Simulation summary

GGA-PBEsol run on Cd2Mg3ZnS6 (P1) finished: theoretical density = 3.398 g/cm^3, mean nearest-neighbour distance = 2.404 Å, a = 6.922 Å, lattice parameter b = 6.923 Å, c = 6.927 Å, ⟨d_NN⟩ (S site, 4-fold coordination) = 2.451 Å
r²SCAN run on TiNiGa (P-62m) finished: theoretical density = 7.154 g/cm^3, mean nearest-neighbour distance = 2.482 Å, a = 6.702 Å, c = 3.156 Å, ⟨d_NN⟩ (Ti site, 11-fold coordination) = 2.710 Å [observed: a = 6.798, c = 3.167 Å (diffraction)]
GGA-PBEsol run on monoclinic CsAsS2 (No. 8) finished: theoretical density = 4.526 g/cm^3, mean nearest-neighbour distance = 2.785 Å, a = 6.635 Å, lattice parameter b = 3.832 Å, c = 8.154 Å, angle β between the conventional lattice vectors a and c = 105.7 degrees
r²SCAN run on orthorhombic Ti3HfN2 (No. 74) finished: theoretical density = 7.412 g/cm^3, mean nearest-neighbour distance = 2.097 Å, a = 6.168 Å, lattice parameter b = 6.996 Å, c = 7.271 Å, average distance from Ti to its 3 nearest neighbors = 2.099 Å
r²SCAN run on L10 PtPd (P4/mmm) finished: theoretical density = 16.63 g/cm^3, mean nearest-neighbour distance = 2.767 Å, a = 2.767 Å, c = 3.931 Å, minimum distance from Pt to any other atom = 2.767 Å
r²SCAN run on orthorhombic Bi2In2AuAg (No. 22) finished: theoretical density = 10.56 g/cm^3, mean nearest-neighbour distance = 3.000 Å, a = 5.681 Å, lattice parameter b = 9.948 Å, c = 10.60 Å, ⟨d_NN⟩ (Au site, 10-fold coordination) = 3.032 Å
r²SCAN run on tetragonal Pb2CdMgSb4 (No. 82) finished: theoretical density = 5.898 g/cm^3, mean nearest-neighbour distance = 2.850 Å, a = 6.633 Å, c = 13.29 Å, ⟨d_NN⟩ (Sb site, 4-fold coordination) = 2.874 Å
HSE run on monoclinic CuYCaS3 (No. 12) finished: theoretical density = 3.796 g/cm^3, mean nearest-neighbour distance = 2.573 Å, a = 17.53 Å, lattice parameter b = 3.833 Å, c = 7.731 Å, angle β between the conventional lattice vectors a and c = 103.5 degrees
r²SCAN run on trigonal Sn6SiC (No. 156) finished: theoretical density = 5.513 g/cm^3, mean nearest-neighbour distance = 2.525 Å, a = 4.279 Å, c = 14.29 Å, mean radius of the first coordination shell around the tin site = 2.681 Å
HSE run on trigonal Ga4SrBaO8 (No. 162) finished: theoretical density = 5.128 g/cm^3, mean nearest-neighbour distance = 1.968 Å, a = 5.391 Å, c = 8.128 Å, ⟨d_NN⟩ (Ga site, 4-fold coordination) = 1.839 Å
r²SCAN run on rhombohedral AlGa2Sr4 (No. 166) finished: theoretical density = 3.623 g/cm^3, mean nearest-neighbour distance = 3.348 Å, a = 5.505 Å, c = 27.08 Å, mean radius of the first coordination shell around the strontium site = 3.550 Å
r²SCAN run on cubic Cu4ScIn (No. 216) finished: theoretical density = 7.968 g/cm^3, mean nearest-neighbour distance = 2.621 Å, a = 7.014 Å, ⟨d_NN⟩ (Sc site, 16-fold coordination) = 2.940 Å
r²SCAN run on tetragonal Ag5CuPt2 (No. 139) finished: theoretical density = 12.89 g/cm^3, mean nearest-neighbour distance = 2.804 Å, a = 5.607 Å, c = 8.139 Å, average distance from Cu to its 12 nearest neighbors = 2.828 Å, average distance from Ag to its 12 nearest neighbors = 2.828 Å
r²SCAN run on Mg4ZnS5 (R3m) finished: theoretical density = 2.433 g/cm^3, mean nearest-neighbour distance = 2.413 Å, a = 3.962 Å, c = 48.64 Å, ⟨d_NN⟩ (Mg site, 4-fold coordination) = 2.440 Å
r²SCAN run on cubic InIrZrMg (No. 216), ε_[110] = +3%, uniaxial finished: theoretical density = 9.662 g/cm^3, mean nearest-neighbour distance = 2.841 Å, minimum first-shell distance around Ir = 2.835 Å, d_max from Ir to its first coordination shell = 2.903 Å, strain averaged over the two transverse directions = -0.868 %
r²SCAN run on Ba2Cu3Ag (Cm) finished: theoretical density = 6.110 g/cm^3, mean nearest-neighbour distance = 2.796 Å, average distance from Ag to its 3 nearest neighbors = 2.671 Å, average distance from Cu to its 3 nearest neighbors = 2.553 Å